First-principles data

Q: What does r2SCAN meta-GGA give for ThMnSe3 (space group #63) (remark: not the ground state; doubtful: it includes the strain energy of another functional's geometry)?
A: The energy of formation is -1.57 eV/atom.

Task: estimate the SCAN result for an ultrathin sheet of nickel dioxide (NiO2) (+3% biaxial strain in its plane).
Answer: lowest optical phonon at the zone centre (negative if imaginary) 522.0 cm⁻¹

Task: estimate the DFT (PBEsol) result for calcite calcium carbonate (at 6 GPa).
Answer: volume 11.4 Å³/atom
As measured, CaCO3 (R-3c) at ambient pressure has a volume of 12.26 Å³/atom (diffraction).

Q: What does DFT (PBEsol) give for Tl3AsSe2S (space group #8) (-1.6% uniaxial strain along [001])?
A: The mean electron mass is 0.44 m_e.

Q: What does DFT (PBEsol) give for Zn2SiO4 (space group Fd-3m) (on the lattice of Ni2SiO4)?
A: The mean distance to the nearest neighbour is 1.766 Å and the mean distance from the Zn site to its 6 nearest neighbours is 2.057 Å.

Q: What does PBE+D3(BJ) give for In2AlGaSe6 (space group #146)?
A: The volume is 23.3 Å³/atom.

Q: What does DFT (PBEsol) give for Pb2BiTaO6 (space group #38)?
A: The lattice constant a is 8.067 Å, the lattice constant b is 6.326 Å, the lattice constant c is 6.524 Å, the density is 8.981 g/cm³ and the mean distance to the nearest neighbour is 2.068 Å.

Q: What does DFT (PBEsol) give for AgAlSSe (space group #160) (+1.5% biaxial strain in the (0001) plane)?
A: The volume is 23.3 Å³/atom.

Task: estimate the r2SCAN+rVV10 result for rock-salt germanium monosulfide.
Answer: energy of formation -0.23 eV/atom
As measured, GeS (orthorhombic, Pnma) has a formation enthalpy of -69 kJ/mol.

Task: estimate the HSE06 hybrid DFT result for Sr2ZrTiO6 (space group P4/mmm).
Answer: calculated smallest direct gap 3.699 eV

Task: estimate the PET-OMat-S (machine-learned potential) result for a sheet of SnSe2 (-1.2% uniaxial strain in its plane, at right angles to a shortest lattice vector) (remark: without LO-TO splitting).
Answer: top optical phonon 252 cm-1

Q: What does PET-MAD-S 1.6+D3(BJ) (machine-learned potential) give for 3R-MoS2 (space group R3m)?
A: The lowest optical phonon at the zone centre (negative if imaginary) is 261.5 cm⁻¹.